Calculated properties

| Compound | Space group | Case | Functional | Result | experiment |
|---|---|---|---|---|---|
| RbBF4 | Pnma | - | r²SCAN | ρ$_{calc}$ 3.15 g/cc; decomposition energy (negative if stable) -299 meV per atom; E$_{coh}$ per atom 5.00 eV per atom | - |
| BeGeN2 | Pmc21 | - | HSE | cell volume per atom 9.1 Å^3/atom | - |
| CoO2 | Cmcm | - | r2SCAN+U | cell volume per atom 10.5 Å^3/atom | CoO2 (Cm): volume 10.12 Å³/atom (diffraction) |
| Cu$_{4}$Ca$_{3}$Si$_{2}$ | No. 5 | - | r²SCAN | ρ$_{calc}$ 4.35 g/cc; decomposition energy (negative if stable) 37 meV per atom; E$_{coh}$ per atom 3.77 eV per atom; electronic DOS g(E$_{F}$) 0.31 per eV per atom | - |
| YbPb$_{2}$Cl$_{6}$ | No. 11 | without spin polarization | r²SCAN | E$_{f}$ -1.77 eV per atom | - |
| CsICl$_{2}$ | No. 166 | - | Slack's formula on r2SCAN+rVV10's elastic constants | lattice thermal conductivity at room temperature from the Slack model 1.4 W/(m K) | - |
| Na4CuO2I2 | Ibam | - | r²SCAN | cell volume per atom 23.8 Å^3/atom | - |
| IrLaAsO | No. 129 | - | r²SCAN | E$_{f}$ -2.05 eV per atom | - |